Calculated properties

LDA gives B$_{3}$GaAs$_{4}$ (P3m1, No. 156) a formation energy from the elements of 0.07 eV per atom.
r²SCAN+D3(BJ) gives magnesium orthogermanate (Mg$_{2}$GeO$_{4}$) (Imma, No. 74) (uniaxially strained by +1% along [001]) an atomic volume of 10.2 Å³ per atom. Experimentally, unstrained Mg2GeO4 (Fd-3m) has a volume of 10.01 Å³/atom (diffraction).
r²SCAN+D3(BJ) gives TiVS$_{4}$ (P2/m, No. 10) a cell length a of 5.703 Å, a cell length b of 3.316 Å, a c lattice constant of 5.758 Å, a mass density of 3.463 g/cm3, a mean nearest-neighbor separation of 2.376 Å and an avg. distance from Ti to its 6 NNs of 2.401 Å.
vdW-DF2 gives LaIr$_{2}$P$_{2}$ (I4/mmm, No. 139) (at a pressure of 6 GPa) a near-Fermi-level density of states (DOS, window half-width ≈ 0.2 eV) of 0.575 states/eV per atom.
r²SCAN gives NaAgCdGeO$_{4}$ (I$\bar{4}$, No. 82) (keeping the NaAgCdPbO$_{4}$ lattice) a lowest q = 0 optical phonon frequency ν$_{opt}$ (minus sign if imaginary) of 37.64 cm^-1.
LMBJ gives Al$_{5}$PSb$_{4}$ (I$\bar{4}$, No. 82) (keeping the Ga$_{5}$PSb$_{4}$ lattice) a theoretical electronic band gap of 1.75 eV.
PET-OMat-S (machine-learned potential) gives VMoSi$_{4}$C$_{6}$ (P3m1, No. 156) a G$_{VRH}$ of 103.8 GPa, an isotropic Young's modulus in the Voigt–Reuss–Hill (VRH) scheme of 265.9 GPa, a stiffness matrix element C11 of 367.2 GPa, a stiffness matrix element C12 of 121.7 GPa, a stiffness matrix element C13 of 103.5 GPa and a stiffness matrix element C33 of 422.3 GPa.
r²SCAN+D3(BJ) predicts that GeBiTe$_{3}$ (R$\bar{3}$, No. 148) has a theoretical electronic band gap of 0.63 eV.
PET-OMAD-S (machine-learned potential) gives rock-salt MgSe (Fm-3m) (-1% biaxial strain in the (001) plane) an atomic volume of 19.9 Å³ per atom.
r²SCAN gives Sc4Au4SnGe3 (P-43m) a mass density of 8.681 g/cm3, a mean nearest-neighbor separation of 2.710 Å, a cell length a of 6.295 Å, an avg. distance from Sn to its 4 NNs of 2.773 Å and an avg. distance from Ge to its 4 NNs of 2.710 Å.
LDA (VWN) predicts that L10 CoPt has a near-Fermi-level density of states (DOS, window half-width ≈ 0.4 eV) of 1.257 states/eV per atom, a spin polarisation in the vicinity of the Fermi level of -52.69 % and a highest spin magnetic moment among all atomic sites of 1.845 μ_B. Measurements on CoPt (P4/mmm) find an ordered moment of 1.7 μB (for Co, on a powder).
PET-OMAD-S (machine-learned potential) gives Al2B6N5P3 (P3m1) (-4.5% biaxial strain in the (0001) plane, other dimensions held) a strain energy E$_{s}$ of 61.25 meV/atom and a mean in-plane normal stress in the tension-positive convention of -25.49 GPa.
SevenNet-0 (machine-learned potential) gives Li$_{2}$BiSbS$_{4}$ (P2/m, No. 10) (remark: without LO-TO splitting) a highest Γ-point phonon frequency of 261 cm^-1.
SevenNet-0 (machine-learned potential) predicts that LiSrCuCl3F3 (P1) (remark: not the ground state) has a G$_{VRH}$ of 10.75 GPa, an isotropic Young's modulus in the Voigt–Reuss–Hill (VRH) scheme of 29.14 GPa, a maximum phonon frequency at Γ (simulation cell) of 352.6 cm^-1, a Poisson's ratio (Voigt–Reuss–Hill average) of 0.355, a longitudinal wave speed c$_{L}$ in a polycrystal of 3.782 km s⁻¹ and a speed of sound (shear waves, polycrystal) of 1.791 km s⁻¹.
r²SCAN gives CdHgZn$_{2}$S$_{4}$ (R3m, No. 160) a lowest q = 0 optical phonon frequency ν$_{opt}$ (minus sign if imaginary) of 24.71 cm^-1 and a lattice thermal conductivity κ$_{⊥}$ (normal to c) at room temperature of 2.094 W/m·K.
r²SCAN gives Mg$_{4}$SnSe$_{2}$Te$_{3}$ (R3m, No. 160) (+1% biaxial strain parallel to (0001)) a theoretical smallest direct gap of 1.439 eV.